Computed values

r2SCAN run on LiLuMgAs2 [P3m1] finished: B0 = 66 GPa
PBE run on VIr4 [I4/m] finished: density ρ = 19.17 g cm⁻³, energy relative to competing phases = 96 meV atom⁻¹, E_coh = 7.26 eV per atom, N(EF) = 0.94 per eV per atom
PBE run on Nb2IrB2 [Cmmm] finished: average volume per atom = 12.1 Å3/atom
optB86b-vdW run on Si4HBr [P2/m] finished: density ρ = 2.44 g cm⁻³, energy relative to competing phases = 36 meV atom⁻¹
HSE06 run on CsBiF6 [Fm-3m] finished: computed bandgap = 5.76 eV
PBE run on Tl2Lu2CdTe5 [P3m1] finished: density ρ = 7.21 g cm⁻³, energy relative to competing phases = 16 meV atom⁻¹, E_coh = 3.39 eV per atom
r2SCAN+rVV10 run on MgFe(OH)4 [P-3m1] finished: ΔHf = -1.52 eV per atom
r2SCAN run on MgAsP [Pna2_1] finished: ΔHf = -0.41 eV per atom
HSE06 run on BiBr3 [C2/m] finished: computed bandgap = 3.50 eV
r2SCAN+rVV10 run on Hg3Ga4Se9 [C2] finished: density ρ = 6.44 g cm⁻³
r2SCAN run on Ca2Pt3Ga [R-3m] finished: computed bandgap = 0.00 eV
HSE06 run on rhombohedral LaAlO3 [R-3c] finished: total magnetic moment per atom = 0.00 μ_B/atom
HSE06 run on K2Na3Cd5O5F5 [P4mm] finished: computed lowest direct bandgap = 2.64 eV
r2SCAN run on MnU2O2Te2 [P-4m2] finished: density ρ = 8.59 g cm⁻³, energy relative to competing phases = 14 meV atom⁻¹, E_coh = 5.57 eV per atom
r2SCAN+rVV10 run on FeAlBr6 [R3] finished: average volume per atom = 27.0 Å3/atom
r2SCAN run on alpha-AlF3 [R-3c] finished: optical dielectric constant calculated with r2SCAN = 1.93
r2SCAN run on YOsGa2 [P6_3/mmc] finished: density ρ = 9.14 g cm⁻³, E_coh = 4.89 eV per atom, N(EF) = 0.60 per eV per atom
r2SCAN run on AgPbCu2Pd3O8 [C2/m] finished: ΔHf = -0.68 eV per atom
r2SCAN+U run on SrLaCrO4 [I4mm] finished: computed lowest direct bandgap = 2.70 eV
r2SCAN linear response run on CoMnS2 [R3m], transition: Néel finished: θCW (linear response) = -1052 K
r2SCAN+rVV10 run on LaN [Fm-3m] finished: average volume per atom = 18.5 Å3/atom
PBE run on CrPd [Cmcm] finished: average volume per atom = 14.7 Å3/atom
r2SCAN run on NaCuNb2S4 [R3m] finished: average volume per atom = 17.2 Å3/atom
r2SCAN run on La2CuFeO6 [P2_1/c] finished: ΔHf = -2.54 eV per atom
PBE run on YNiSi2 [Cmcm] finished: total magnetic moment per atom = 0.00 μ_B/atom
PBE run on AgLuS2 [R-3m] finished: total magnetic moment per atom = 0.00 μ_B/atom
r2SCAN run on Zr5Ta3N4 [P4mm] finished: computed bandgap = 0.00 eV
r2SCAN+rVV10 run on KNaPbCl6 [P-31c] finished: computed bandgap = 2.17 eV
HSE06 run on K2ReCl6 [P4/mmm] finished: average volume per atom = 27.6 Å3/atom; vs experiment: K2ReCl6 (Fm-3m): volume = 26.64 Å³/atom (diffraction)
r2SCAN run on K2B6H6 [Fm-3m] finished: total magnetic moment per atom = 0.00 μ_B/atom
r2SCAN run on CaCoF6 [R-3] finished: ΔHf = -2.78 eV per atom
r2SCAN run on Mg2Zr5O12 [P1] finished: density ρ = 5.26 g cm⁻³, energy relative to competing phases = 32 meV atom⁻¹, E_coh = 7.02 eV per atom